{"compound": "Cs2SeBrF6", "space_group": "Fm-3m", "method": "optB88-vdW", "density of states within about 0.2 eV of the Fermi level [states/eV per atom]": 0.428}
{"compound": "ScInAlN3", "space_group": "Imm2", "method": "rSCAN", "computed band gap [eV]": 2.4}
{"compound": "FeB2N3", "space_group": "R32", "method": "rev-vdW-DF2", "lattice constant a [Å]": 4.480, "lattice constant c [Å]": 18.59, "density [g/cm³]": 3.683, "mean distance to the nearest neighbour [Å]": 1.514, "shortest distance from Fe to its first shell of neighbours [Å]": 1.758, "longest distance from Fe to its first shell of neighbours [Å]": 1.758}
{"compound": "GaB3N4", "space_group": "Imm2", "system": "under 3 GPa pressure", "method": "GFN1-xTB (tight binding)", "volume [Å³/atom]": 10}
{"compound": "ordered GeSe0.5Te0.5", "system": "nanosheet, uniaxially strained in-plane by -2%, normal to a shortest lattice vector", "method": "r²SCAN+rVV10", "computed smallest direct gap [eV]": 0.773}
{"compound": "tetragonal BiOCl", "space_group": "P4/nmm", "method": "RPBE+D3", "bulk modulus [GPa]": 48, "experimental value": "BiOCl (P4/nmm): bulk modulus = 54 GPa (nanostructure, high-pressure X-ray diffraction)"}
{"compound": "Fe6GaSn", "space_group": "P-6m2", "system": "opposite spins on successive (0001) layers", "method": "r²SCAN", "remark": "doubtful: it includes the strain energy of another functional's geometry", "energy relative to the ferromagnetic start [meV per Fe atom]": 279.6}
{"compound": "6H-SiC", "space_group": "P63mc", "system": "started as P63mc (form 2)", "method": "PBE", "computed smallest direct gap [eV]": 3.123, "experimental value": "SiC (3C, F-43m): smallest direct gap = 6.0 eV (298 K)"}